First-principles data

## monoclinic MnBr2 [C2/m, #12], under biaxial strain of +0.8% in the (001) plane
MS2 results
maximum local spin moment: 4.482 μB
experiment: unstrained MnBr2 (CdI2 type, P-3m1): ordered moment = 5 μB (for Mn)

## wurtzite SiGe [P63mc], +3% biaxial strain in the (0001) plane, other dimensions held
PET-OMat-S (machine-learned potential) results
strain energy per atom: 21.69 meV atom⁻¹
mean biaxial stress (tension positive): 4.917 GPa

## trigonal WZrS3Se [P3m1, #156], at 6 gigapascals
PW91 results
density of electronic states g(E) within roughly 0.2 eV on either side of the Fermi level: 0.275 states/eV per atom

## Hf2GeSiO8 [P3m1]
PBEsol results
computed bandgap energy: 3.8 eV

## tetragonal Pb2Sn2O5Te [I422, #97], at 2 gigapascals
PBEsol results
density of electronic states g(E) within roughly 0.2 eV on either side of the Fermi level: 0.187 states/eV per atom

## Co5PtNi4 [P3m1]
PBEsol results
V/N: 11 Å³/atom

## TiIrSi2 [P21/m], +2% biaxial strain in the (001) plane
r2SCAN results
d_max from Ir to its first coordination shell: 2.623 Å
out-of-plane strain ε⊥ for the (001) orientation: -2.121 %

## 2H-SiC [P63mc], -1.2% uniaxial strain along [1-100]
GFN1-xTB (tight binding) results
V/N: 11 Å³/atom
experiment: unstrained SiC (P63mc): volume = 10.34 Å³/atom (diffraction)

## elpasolite Cs2NaYF6 [Fm-3m, #225]
HSE06@PBE results
computed minimum direct energy gap: 9.036 eV

## rhombohedral AgCrSe2 [R3m, #160], under biaxial strain of +0.5% in the (0001) plane
PBE results
lowest optical-branch frequency at the BZ center (negative for an imaginary mode): 41.11 cm⁻¹

## LiPbSi [P63/mmc], on the lattice of LiPbGe
PBEsol results
remark: doubtful
density of electronic states g(E) within roughly 0.2 eV on either side of the Fermi level: 0.433 states/eV per atom

## tetragonal CsLiCdF4 [P4/mmm, #123]
r2SCAN results
V/N: 20 Å³/atom

## NbMo2S3Se3, two-dimensional crystal
PBE results
density of electronic states g(E) within roughly 0.2 eV on either side of the Fermi level: 0.413 states/eV per atom

## orthorhombic BaSnZr2O6 [Cmcm, #63]
HSE06@PBE results
computed bandgap energy: 3.8 eV

## monoclinic ordered GeS0.375Se0.25Te0.375 [C2/m, #12], at 1.5 gigapascals
PBEsol results
computed bandgap energy: 0.0 eV

## monoclinic ordered Mg0.5Zn0.5O [Cm, #8], under biaxial strain of +1% in the (100) plane
HSE06+D3(BJ)-ATM results
computed bandgap energy: 3.7 eV
experiment: Mg0.5Zn0.5O (alloy, P63mc): band gap = 4.5 eV (film)

## rock-salt HfN [Fm-3m, #225]
LDA results
remark: without LO-TO splitting
ω_max(Γ): 524 cm⁻¹

## monoclinic ordered Sc0.5In0.5N [Cm, #8], -3.6% strain along [100], no Poisson relaxation
PBE results
remark: doubtful
conduction-band effective mass: 0.35 mₑ

## rhombohedral MgSnO2 [R-3m, #166], constrained to the MgZnO2 lattice
PBEsol results
average nearest-neighbor distance: 2.048 Å
average distance from the Sn site to its 6 nearest neighbors: 2.311 Å

## c-BN
LAK results
G_Hill: 410.8 GPa
polycrystalline Young's modulus (Hill): 908.9 GPa
C11: 826.2 GPa
C12: 164.1 GPa
C44: 474.5 GPa
experiment: shear modulus = 410 GPa (zincblende, ceramic, resonance ultrasound spectroscopy with micromechanics correction), Young's modulus = 850 GPa (cubic, ceramic, 298 K), C11 = 820 GPa (cubic, 298 K), C12 = 190 GPa (cubic (c-BN)), C44 = 480 GPa (cubic)

## In8AsPSb6 [Imm2], -0.75% uniaxial strain along [100]
PBE results
V/N: 34 Å³/atom

## monoclinic In5GaP6 [Pm, #6], ε_[010] = -1.5%, uniaxial
HSE06@PBE results
computed bandgap energy: 1.5 eV

## orthorhombic K2BaSi4 [Ima2, #46], under biaxial strain of +0.75% in the (001) plane
PBE results
d_max from Si to its first coordination shell: 2.467 Å
out-of-plane strain ε⊥ for the (001) orientation: -0.653 %

## Mg4CBr4 [I4/mmm], at 6 GPa
r2SCAN results
lattice parameter a: 4.629 Å
c-axis length: 15.30 Å
volumetric mass density: 4.344 g/cm³
average nearest-neighbor distance: 2.506 Å
minimum first-shell distance around Br: 2.802 Å
d_max from Br to its first coordination shell: 2.809 Å